Calculated properties

1. red lead (space group P21/c): r2SCAN meta-GGA enthalpy of formation -1.1 eV per atom; vs observed: Pb3O4 (P42/mbc): formation enthalpy = -718.6 kJ/mol (298 K, Kubaschewski thermochemical tables)
2. NaGdI4 (space group P2/m): PBEsol, at the excited state's structure energy gap from the Ce³⁺ 5d level up to the bottom of the conduction band 0.67 eV
3. Ca9CdO10 (space group C2/m): G0W0 from r2SCAN, before the exciton computed fundamental gap from G0W0 without electron–hole interaction 5.49 eV
4. hexagonal zirconium monoxide(11-20) surface: r2SCAN meta-GGA surface energy γ 1.8 J/m^2